LDA predicts that neutral Ag_i in K2NaAg3C6N6 (space group P-31m) (54-atom simulation cell, with respect to the elemental phases) (remark: doubtful: it includes the strain energy of another functional's geometry) has a formation energy of 1.61 eV.
HSE06+D3(BJ) predicts that a two-dimensional (2D) nanosheet of GeSbTe (space group Pnna) (thickness 1 layer) has a CBM depth below vacuum of 3.56 eV.
r²SCAN gives fct CoPt a density of states within about 0.4 eV of the Fermi energy of 0.832 states/eV per atom, a spin polarization near the Fermi level of -64.21 % and a maximum local spin moment of 2.124 μ_B. In the lab, CoPt (P4/mmm) shows an ordered moment of 1.7 μB (for Co, on a powder).
HISS+SOC predicts that the (110) surface of CdSiP2 (space group I-42d) (10.0 Å film) has a CBM depth below vacuum of 4.15 eV.
r²SCAN+D3(BJ) gives ZrTe3 (space group P2_1/m) a cell volume per atom of 29.3 Å^3/atom. Experiment gives it a volume of 28.95 Å³/atom (293 K, diffraction).
HSE06 predicts that Ge_As in BaZrAs2O8 (space group C2/m) (1 in every 8 substituted) (remark: doubtful: two programs disagree under PBEsol) has a substitution energy of 1.28 eV.
r²SCAN predicts that Sn3SiO8 (space group Immm) has an a of 6.140 Å, a b-axis lattice constant of 6.541 Å and a c lattice constant of 6.555 Å.
PBEsol gives Sc4RhPd2Ag (space group R-3m) a density of states within about 0.2 eV of the Fermi energy of 0.626 states/eV per atom, a Hill shear modulus of 42.95 GPa, a Hill-averaged Young's modulus of 115.1 GPa, a C11 of 179.1 GPa, a C12 of 95.12 GPa and a C13 of 86.67 GPa.
optPBE-vdW predicts that a neutral Hf vacancy in VHfNbC3 (space group P3m1) (24-atom cell, from the pure elements) (remark: doubtful: it includes the strain energy of another functional's geometry) has a formation energy of 6.32 eV.
N12 predicts that vanadium on the titanium site in HfTiMn4 (space group F-43m) (1 in every 4 substituted) has a density of states within about 0.4 eV of the Fermi energy of 1.315 states/eV per atom, a spin polarization near the Fermi level of 16.58 %, a net spin magnetisation per cell of 9.934 μ_B and a maximum local spin moment of 0.813 μ_B.
HSE06 gives the (110) surface of Y3RhNi (space group P21/m) (13.7 Å film) a theoretical electronic band gap of 0.00 eV.
mBEEF predicts that neutral V_Ba in Ba2GaBi5 (space group I4mm) (periodic cell with 32 atoms) has a density of states within about 0.4 eV of the Fermi energy of 0.508 states/eV per atom.
HSE06 gives the RhCo4 (110) surface (space group I4/mmm) (slab thickness = 5.4 Å) (remark: doubtful: it includes the strain energy of another functional's geometry) a surface energy of 1.79 J/m^2.
r²SCAN+D3(BJ)-ATM predicts that the MgCu2Zn4 (0001) surface (space group R-3m) (slab thickness = 6.2 Å) (remark: doubtful) has a density of states within about 0.2 eV of the Fermi energy of 0.365 states/eV per atom.
MACE-MPA-0 (machine-learned potential) predicts that a neutral Au vacancy (4-fold site) in La2Au3ZnGa4 (space group P-4m2) (30-atom cell, from the pure elements) has a formation energy of 1.59 eV.
rVV10 gives AsSBr (space group P21/m) a reciprocal of the direction-averaged inverse hole effective mass of 1.391 m0, a Hill shear modulus of 7.88 GPa, a Hill-averaged Young's modulus of 21.33 GPa and a Poisson's ratio (Voigt–Reuss–Hill average) of 0.353.